Simulation summary

Q: What does GGA-PBEsol give for the (10$\bar{1}$0) KCrS$_{2}$ surface (space group P$\bar{3}$m1) (12.4 Å slab)?
A: The maximum local spin moment is 2.727 Bohr magnetons.

Task: estimate the r2SCAN0 result for Ga$_{16}$BiSe$_{15}$ (space group P3m1) (remark: doubtful: the run may have ended in a false, metastable or unconverged electronic or spin state).
Answer: maximum local spin moment 0.000 Bohr magnetons

Task: estimate the r2SCAN meta-GGA result for Zn$_{17}$AgSe$_{18}$ (space group R3m) (remark: doubtful).
Answer: maximum local spin moment 0.040 Bohr magnetons

Q: What does HISS give for KMnCl3 (space group P21/m) (remark: not the ground state)?
A: The maximum local spin moment is 4.541 Bohr magnetons.
In experiments on KMnCl3 (orthorhombic, Pnma), the ordered moment is 3.78 μB (for Mn, 1.4 K).

Task: estimate the HISS result for the (100) Rb$_{2}$AgVSe$_{4}$ surface (space group Fddd) (4.4 Å slab).
Answer: maximum local spin moment 2.502 Bohr magnetons

Task: estimate the r2SCAN meta-GGA result for an As-on-Te substitution in LaYO$_{2}$Te (space group I4mm) (substitution level 1/5) (remark: doubtful).
Answer: maximum local spin moment 0.484 Bohr magnetons

Q: What does GGA-PBEsol give for the (11$\bar{2}$0) MnCo$_{3}$ surface (space group P$\bar{6}$m2) (3.7 Å slab) (remark: doubtful: the cells may differ in a second way, such as a distortion that only some of them made, so their differences needn't come from the stated change)?
A: The maximum local spin moment is 3.771 Bohr magnetons.

Q: What does GGA-PBEsol give for NaTl$_{2}$CrCl$_{6}$ (space group P$\bar{3}$m1)?
A: The maximum local spin moment is 2.720 Bohr magnetons.

Q: What does HSE12 give for a (001) film of ZrTiSn (about 8 Å thick (on the ordered crystal's own axes), with Ga for the outermost Sn)?
A: The maximum local spin moment is 1.081 Bohr magnetons.

Q: What does GGA-PBEsol give for the (10-10) surface of CsVI3 (space group P63/mmc) (20.7 Å film) (remark: not the ground state)?
A: The maximum local spin moment is 2.699 Bohr magnetons.

Task: estimate the r2SCAN+rVV10 result for BaCoSO (space group P2$_{1}$/m).
Answer: maximum local spin moment 2.259 Bohr magnetons
As measured, BaCoSO (orthorhombic, BaZnSO type, Cmcm) has an ordered moment of 2.75 μB (for Co, neutron powder diffraction).

Task: estimate the PBEsol+U result for MgMoF6 (space group P-31c).
Answer: maximum local spin moment 1.644 Bohr magnetons

Q: What does r2SCAN meta-GGA give for AgFeZr$_{2}$F$_{11}$ (space group C2/m)?
A: The maximum local spin moment is 3.580 Bohr magnetons.

Task: estimate the r2SCAN meta-GGA result for a Cd-on-In substitution in 3R-AgInO$_{2}$ (substitution level 1/7).
Answer: maximum local spin moment 0.074 Bohr magnetons

Task: estimate the r2SCAN meta-GGA result for BaFeS$_{2}$O$_{8}$ (space group P$\bar{3}$).
Answer: maximum local spin moment 3.593 Bohr magnetons

Q: What does HSE06 hybrid DFT give for Ba$_{2}$MnN$_{4}$ (space group Fmmm) (remark: doubtful)?
A: The maximum local spin moment is 2.991 Bohr magnetons.